First-principles data

orthorhombic Ba3Hf2ZrO9 (Cmmm) / PBEsol (remark: doubtful) / harmonic average of the effective mass of holes over crystal directions: 1.232 m_e
trigonal Mg2EuAs2 (P-3m1), under biaxial strain of -1% in the (0001) plane / PBEsol / ε_zz (z normal to the (0001) plane): 0.665 %
rhombohedral ZnSnS3 (R-3) / LDA / computed minimum direct energy gap: 1.256 eV
cubic Sc5AuS8 (F-43m) / r2SCAN+SOC / mean atomic volume: 22 Å^3/atom
tetragonal Ti2MoNi (P4/mmm) / r2SCAN / electronic DOS in a window of about ±0.2 eV centered on the Fermi energy: 0.896 states/eV per atom / Voigt–Reuss–Hill shear modulus: 45.80 GPa / Young's modulus (Voigt–Reuss–Hill average): 126.1 GPa / elastic stiffness c11: 247.0 GPa / elastic stiffness c12: 164.8 GPa / elastic stiffness c13: 107.0 GPa
chalcopyrite AgGaS2 (I-42d), +2.4% [110] uniaxial strain, lateral dimensions fixed / r2SCAN / computed minimum direct energy gap: 1.509 eV [measured: unstrained AgGaS2 (I-42d): band gap = 2.7 eV (77 K, photoluminescence excitation)]
L12 Pt3Ga (Pm-3m) / PBEsol / frequency of the lowest Γ-point optical mode (negative values denote imaginary frequencies): 94.57 1/cm
GaAl3N2Sb2 (P-4m2) / r2SCAN / formation energy per atom: -0.6 eV/atom